Calculated properties

At the PBEsol level, Cs<sub>2</sub>NaCoF<sub>6</sub> in R-3m, #166 shows a lattice parameter a of 6.215 angstrom, a cell length c of 30.14 angstrom, a density ρ of 4.562 g/cm3, a mean distance to the closest neighbouring atom of 2.199 angstrom and a mean bond length at the Na site for 6-fold coordination of 2.294 angstrom. In the lab, it shows a = 6.24, c = 30.3 Å (12L elpasolite, Cs2NaCrF6 type).

According to r2SCAN, a neutral Sb vacancy defect in Al<sub>4</sub>PAs<sub>2</sub>Sb in Pmm2, #25 (supercell size: 32 atoms) has a mean radial displacement of the defect's first coordination shell (positive outward) of -0.245 angstrom and a largest displacement of a host atom of 0.629 angstrom.

According to PBE, Ti2NbCN2 in P3m1 has a lattice parameter a of 3.065 angstrom and a cell length c of 7.513 angstrom.

At the MS2 level, neutral C on the Mo site in MoSiC<sub>2</sub> in R3m, #160 (supercell size: 28 atoms) shows an electronic DOS in a window of about ±0.4 eV centered on the Fermi energy of 0.400 states/eV per atom.

At the rev-vdW-DF2 level, a neutral Se interstitial in MoSeTe in P6<sub>3</sub>mc, #186 (supercell size: 24 atoms) shows a calculated energy of the lowest unoccupied state relative to the highest occupied state of 0.000 eV.

At the PBEsol level, monoclinic dicopper tin trisulfide shows a formation energy of -0.4 eV/atom. Measurements on it find a formation enthalpy of -264 kJ/mol (from its formation enthalpy from sulphides).

According to PET-MAD-S 1.6 (machine-learned potential), a substitutional In impurity at the Sn site in ordered Sn<sub>0.25</sub>Si<sub>0.25</sub>Ge<sub>0.5</sub> in P-4m2, #115 (on 1 of 8 sublattice sites) has a substitutional energy of 0.0 eV.

According to PBE, a neutral In vacancy defect in ordered InP<sub>0.5</sub>As<sub>0.5</sub> in P-4m2, #115 (supercell size: 32 atoms) (remark: doubtful: the moment doesn't fit the electron count, so bands are partly filled on this k-mesh) has a calculated energy of the lowest unoccupied state relative to the highest occupied state of 0.000 eV.